Formula, Symmetry, System, Method, V/N [Å^3/atom], measured
TiSnPtS6, R3, (0001)-plane biaxial strain: -1.2%, HSE06+D3(BJ), 19, -
K2PtS2, Cmc21, at a pressure of 1 GPa, MACE-MPA-0 (machine-learned potential), 25, K2PtS2 (Immm) at ambient pressure: volume 23.82 Å³/atom (diffraction)